DFT results

tetragonal Ca2 Pb1 Sn1 Te4 (#139) by r2SCAN+rVV10 → volume 32.6 Å³/atom
LiTlCl4 (P-42c) by r2SCAN+rVV10 → volume 26.5 Å³/atom
elpasolite Cs2AgSbCl6 by r2SCAN+rVV10 shifted to the HSE06 gap → refractive index at long wavelengths 2.07, electronic permittivity 4.28, refractive index at 589 nm 2.22, onset of direct absorption at 1 per μm 3.26 eV, calculated onset above band gap 1.11 eV, onset of direct absorption at 10 per μm 3.26 eV
tetragonal Cr2 F8 Mn1 (#121) by r2SCAN+U → log moment slope with log volume 0.03, hydrostatic bulk modulus 109 GPa
tetragonal ordered Hf2.5Ti0.5Rh2 (#123) by r2SCAN → formation energy -0.73 eV/atom
monoclinic Ga2 Na1 O6 V1 (#15) by r2SCAN → hole mass (at 2° from c) 11 m_e, hole mass (at 2° from the normal to the bc plane) 38 m_e
Hf5Ti (Imm2) by r2SCAN → states at the Fermi level per eV per atom of its element (Hf 5d) 0.52, states at the Fermi level per eV per atom of its element (Ti 3d) 0.95
BiSiTe3 (P-31m) by HSE06 → calculated least direct gap 1.26 eV, calculated band gap with spin-orbit coupling 0.35 eV, calculated least direct gap with spin-orbit coupling 0.35 eV [experiment: BiSiTe3 (R-3): band gap = 0.25 eV (infrared absorption edge)]
tetragonal Ba1 F8 Y2 (#123) by r2SCAN → gap slope with pressure 74.7 meV/GPa, calculated gap slope with log volume -5.12 eV, calculated least direct gap slope with log volume -5.12 eV, hydrostatic bulk modulus 68.6 GPa
tetragonal Al1 Cu5 P1 (#123) by r2SCAN → states at the Fermi level 0.28 per eV per atom
tetragonal Ag2 Ru1 Zn5 (#139), 99Ru Mössbauer spectrum by r2SCAN → isomer shift against Ru metal (Ru) -0.66 mm/s, quadrupole coupling (Ru) -0.04 mm/s, field gradient Vzz (Ru) -0.52 ×10²¹ V/m², field gradient's asymmetry (Ru) 0.00
antiperovskite Fe3SnN by r2SCAN → magnetic moment 1.31 μB/atom
tetragonal Ce1 Co2 P2 (#139) by r2SCAN → largest spin moment within a sphere 1.05 μB
rhombohedral In1 Mg1 (#166) by r2SCAN → interband ε2 (3 eV) 7.5, interband ε2 (5 eV) 1.3
monoclinic O7 Si2 Yb2 (#12) by r2SCAN → magnetic moment 0.00 μB/atom
Sc5Si2Sb2 (Cmce) by r2SCAN → colour CIELAB (L*) 72, colour CIELAB (a*) 2, colour CIELAB (b*) 3, colour CIELAB (C*) 3
tetragonal I5 In1 Rb4 (#79) by r2SCAN+rVV10 → volume 47.2 Å³/atom
Y3FeAg (P21/m) by r2SCAN → electrons per atom (filled shells, Y 4d) 2.1, band centre from the Fermi level (filled shells, Y 4d) -1.41 eV, electrons per atom (filled shells, Fe 3d) 6.8, band centre from the Fermi level (filled shells, Fe 3d) -2.37 eV, electrons per atom (filled shells, Ag 4d) 9.7, band centre from the Fermi level (filled shells, Ag 4d) -5.32 eV
hexagonal Ag1 Gd1 Tl1 (#187) by r2SCAN → states at the Fermi level per eV per atom of its element (Gd 5d) 0.93, states at the Fermi level per eV per atom of its element (Gd 4f) 0.039, states at the Fermi level per eV per atom of its element (Ag 4d) 0.052, states at the Fermi level per eV per atom of its element (Tl 6s) 0.018, states at the Fermi level per eV per atom of its element (Tl 6p) 0.44
monoclinic Ag1 Bi1 O5 Se1 (#15) by r2SCAN shifted to the HSE06 gap → calculated onset above band gap 0.24 eV, onset of direct absorption at 10 per μm 3.22 eV, direct absorption at 589 nm 2.3 per μm, efficiency of an ideal solar cell 0.5 μm thick by direct absorption 20.2 %
orthorhombic Bi1 Sr2 Te1 (#63) by r2SCAN+rVV10 → absorption of a small sphere in water (400 to 700 nm) 12 μm²/μm³, absorption of a small sphere in water (700 to 1350 nm) 6.3 μm²/μm³
orthorhombic MgGeN2 by r2SCAN → field gradient Vzz (Mg) -0.74 ×10²¹ V/m², field gradient's asymmetry (Mg) 0.75, quadrupole coupling size (Mg) 3.54 MHz, highest NQR line (Mg) 0.977 MHz, field gradient Vzz (Ge) 0.63 ×10²¹ V/m², field gradient's asymmetry (Ge) 0.54
rhombohedral Am3 Li1 O6 Ta1 (#167) by r2SCAN → distance to the next valence band of its spin 0.04 eV
monoclinic ordered La2In0.5Ga0.5 (#12) by r2SCAN → log moment slope with log volume 1.39, hydrostatic bulk modulus 35.5 GPa